Computed values

When CuCa₃N₂O (110) (space group P4/mmm) (4.9 Å film) is calculated with DFT (r2SCAN), the specific surface energy is 0.75 J/m^2.
We ran MACE-MPA-0 (machine-learned potential) on a silver atom occupying a copper lattice site in CuUAs₂ (space group P4/nmm) (1 in 8) and found that its ΔE_sub is 0.44 eV.
When a cadmium atom occupying a gallium lattice site (site 1 of 2) in Al₂GaN₂As (space group P1) (1 in 8) is calculated with hybrid DFT (HSE06) (remark: doubtful: the cell isn't fully relaxed), the DOS within ~0.4 eV of EF is 0.043 states/eV per atom.
In the lab, NiO (Fm-3m) shows an ordered moment of 2.2 μB (for Ni, 300 K, magnetic X-ray scattering). When bunsenite (NiO) is calculated with v2-sregTM (remark: not the ground state), the largest on-site spin moment is 1.671 μB.
We ran r²SCAN+rVV10 on Sn substituting for Ga (9-fold site) in Hf3Co2Ga4 (space group P-6) (8.33% Sn) and found that its DOS within ~0.4 eV of EF is 0.434 states/eV per atom.
We ran rVV10 on NbSeSI₂ (space group P1̄) (remark: doubtful) and found that its effective mass of electrons is 1.19 m₀.
When a two-dimensional crystal of GeSbSe (space group C2/m) (1 layer) is calculated with HSE06+D3, the average distance from each atom to its closest neighbor is 2.476 angstrom, the distance between the outermost atomic planes is 3.369 angstrom, the lattice parameter a is 4.130 angstrom and the unit cell dimension b is 7.149 angstrom.
When ordered BeMg₀.₅Zn₀.₅Ge₂N₄ (space group Pm) is calculated with SCAN (remark: doubtful: it includes the strain energy of another functional's geometry), the enthalpy of formation is -0.51 eV per atom.
When a sheet of ZrPt2Se5Te (space group Cm) (3 layers) is calculated with r²SCAN+D3(BJ) (remark: doubtful), the electron affinity is 4.52 eV.
We ran DFT (r2SCAN) on Ni₂Si (101̄0) (space group P6̄2m) (22.1 Å film) and found that its DOS within ~0.2 eV of EF is 0.416 states/eV per atom.
We ran hybrid DFT (HSE06) on a (101̄0) surface slab of SnPbS₂ (about 8 Å thick ({211} on the underlying cubic axes), with Hg for the outermost Pb) and found that its calculated band gap Eg is 0.59 eV.
We ran DFT-PBEsol on Sn₂RhCa (001) (space group Cmcm) (14.9 Å film) and found that its E_vac − EF is 4.06 eV.
When a neutral lanthanum-on-titanium antisite defect (site 2 of 3) in Ti₃La₄LiO₁₂ (space group P1̄) (40-atom cell) is calculated with DFT-PBEsol (remark: doubtful), the total magnetization of the cell is 0.000 μB.
We ran DFT (r2SCAN) on a silver atom occupying a magnesium lattice site in Sn₂Mg₂Ca₂Ba (space group R3̄m) (1 in 8) and found that its ΔE_sub is -0.32 eV.
When Ag₂BaSiSe₂Te₂ (110) (space group Fmm2) (7.3 Å film) is calculated with rMS-RPBEl, the electron affinity is 3.21 eV.
We ran DFT (r2SCAN) on Y substituting for Ca in Ca2CuO3 (space group Immm) (25% Y) and found that its DOS within ~0.4 eV of EF is 0.230 states/eV per atom.
When ordered Mg₀.₅Cd₀.₂₅Zn₀.₂₅O (010) (space group Cm) (8.3 Å film) is calculated with hybrid DFT (HSE06), the calculated band gap Eg is 3.11 eV.
We ran DFT-PBEsol on ZrTiCoNiGe2 (space group Pm) and found that its enthalpy of formation is -0.75 eV per atom.
We ran hybrid DFT (HSE06) on Mo₂Ti₃C₅ (space group C2/m) and found that its calculated band gap Eg is 0.00 eV.
When Zn₂MoTi₂Zr (space group Cmmm) is calculated with hybrid DFT (HSE06), the enthalpy of formation is -0.14 eV per atom.
When a neutral Pd-on-Y antisite in YPd4Al3 (space group R-3m) (32-atom cell, from the pure elements) is calculated with DFT-PBEsol, the defect formation enthalpy ΔHf is 2.12 eV.
When Ga₂Al₄PN₅ (space group C2) is calculated with PET-OMAD-S (machine-learned potential), the highest zone-center phonon frequency of the computed cell is 682.6 1/cm.
When a (110) surface slab of Co₂TiSi (about 8 Å thick) is calculated with DFT (r2SCAN), the DOS within ~0.2 eV of EF is 0.408 states/eV per atom and the spin polarization P close to the Fermi level is 12.90 %.
We ran r²SCAN+rVV10+SOC on ordered MoS₀.₅Te₁.₂₅Se₀.₂₅ (space group Pm) and found that its effective mass of electrons is 0.60 m₀.